First-principles data

Calculations on Ho2UO6 (space group Immm) with r2SCAN yield a U–O nearest-neighbor distance of 2.15 Å and a Ho–O nearest-neighbor distance of 2.31 Å.

Calculations on Fr2TcCl6 (space group Fm-3m) with HSE06 yield a calculated E_gap of 3.3 eV.

Calculations on Mn3FeO8 (space group R-3m) with r2SCAN+U+rVV10 shifted to the HSE06 gap yield an E_onset (direct absorption, α = 1/μm) of 3.11 eV, a calculated blueshift of the absorption onset from the bandgap of 0.28 eV, an E_onset (direct absorption, α = 10/μm) of 3.61 eV, an absorption coefficient at 589 nm from direct transitions of 0.00 per μm and a photovoltaic efficiency limit of a 0.5 μm film from direct optical transitions of 3.0 %.

With r2SCAN, we obtain for Y3Sc2Sn3 (space group P6_3/mcm) an occupation n_5p per Sn atom of 3.3 and a normalized first moment of the occupied Sn 5p projected density of states about EF of -2.23 eV.

With r2SCAN+rVV10, we obtain for C2H6O6Sr (space group P2_12_12_1) a H–O nearest-neighbor distance of 0.99 Å, a H–C nearest-neighbor distance of 1.10 Å, a C–O nearest-neighbor distance of 1.25 Å and a Sr–O nearest-neighbor distance of 2.51 Å.

With r2SCAN, we obtain for CaLaPtZn (space group Amm2) a compression modulus of 57 GPa.

Calculations on Bi2Pt2O7 (space group Fd-3m) with r2SCAN yield a B/G of 2.41, a longitudinal sound velocity of 5.36 km s⁻¹, a shear sound velocity of 2.77 km s⁻¹, a mean sound velocity vm of 3.10 km s⁻¹, a characteristic Debye temperature Θ of 394 K and a lower limit of lattice thermal conductivity of 1.1 W/(m K).

Calculations on PbBi6Te10 (space group R-3m) with r2SCAN+rVV10 yield a mean atomic volume of 35 Å^3/atom. In the lab, PbBi6Te10 (R-3m) shows a volume of 33.75 Å³/atom (diffraction).

With r2SCAN+rVV10 shifted to the HSE06 gap, we obtain for Li2HgSiTe4 (space group I-42m) a calculated blueshift of the absorption onset from the bandgap of 0.09 eV, an E_onset (direct absorption, α = 10/μm) of 2.35 eV, an absorption coefficient at 589 nm from direct transitions of 5.0 per μm and a photovoltaic efficiency limit of a 0.5 μm film from direct optical transitions of 27.1 %.

Calculations on Pt9CuAl2 (space group P4/mmm) with r2SCAN yield a mean atomic volume of 15 Å^3/atom.

Calculations on Zr5Fe3 (space group P4/mmm) with r2SCAN yield a Zr 4d partial density of states at the Fermi level per eV per Zr atom of 0.80 and a Fe 3d partial density of states at the Fermi level per eV per Fe atom of 0.99.

With HSE06, we obtain for Ir(SH)S (space group R3m) a calculated E_gap of 2.5 eV.

Calculations on BaPtTaO6 (space group P312) with r2SCAN yield an avg. Bader charge (Ba) of 1.71 e, an avg. Bader charge (Pt) of 1.81 e, an avg. Bader charge (Ta) of 2.99 e and an avg. Bader charge (O) of -1.09 e.

With r2SCAN+rVV10, we obtain for PtGeS3 (space group C2/m) an average Bader volume of Pt of 20.7 Å³, an average Bader volume of Ge of 12.8 Å³ and an average Bader volume of S of 24.8 Å³.

With r2SCAN, we obtain for LaNi2AsP (space group P4/nmm) a Ni–P nearest-neighbor distance of 2.33 Å, a Ni–As nearest-neighbor distance of 2.39 Å and a La–Ni nearest-neighbor distance of 3.06 Å.

With r2SCAN+rVV10 shifted to the HSE06 gap, we obtain for Mg4Te3S (space group Pmm2) a refractive index n along [100] at λ = 589 nm of 2.33, a refractive index for 589 nm light polarised parallel to the b-axis of 2.35 and a refractive index n in the crystallographic c direction at λ = 589 nm of 2.35.

With r2SCAN+U, we obtain for VP4O12 (space group Pbcn) a volume magnetization μ0M of 0.050 T.

Calculations on D03 LaMg3 with r2SCAN yield a bare Drude plasma energy of 4.13 eV, a lowest bulk plasmon energy of 10.85 eV, an interband transition threshold of 0.41 eV, a solar absorptance of an opaque sample of 41 %, a luminous transmittance of a 10 nm thick film of 16 % and an average interband contribution to Im(ε) in the 800–2500 nm range of 19.

With r2SCAN, we obtain for WMnAl (space group I4mm) (remark: With all its spins parallel, the crystal lies 54 meV per spin above this order in r2SCAN, which is far more than in the model. So its spins don't follow the model, and none of these values can be relied on) an average Mn spin magnetic moment within the atomic sphere of 0.61 μ_B.

Calculations on C5H11F3N2 (space group P-1) with HSE06 yield a calculated E_gap of 5.9 eV.

Calculations on Ca2Mg5Ag3 (space group Cmc2_1) with r2SCAN yield a maximum ρλ over the transport axes of 24.5 ×10⁻¹⁶ Ω m².

With r2SCAN, we obtain for Zr2NbZn6 (space group P6/mmm) an avg. Bader charge (Zr) of 1.34 e, an avg. Bader charge (Nb) of 0.89 e and an avg. Bader charge (Zn) of -0.60 e.

Calculations on La2ZrRh4As3 (space group P-4m2) with r2SCAN yield a mean atomic volume of 19 Å^3/atom.

Calculations on Mo4GaSiC2 (space group P-6m2) with r2SCAN yield a maximum ρλ over the transport axes of 24.2 ×10⁻¹⁶ Ω m².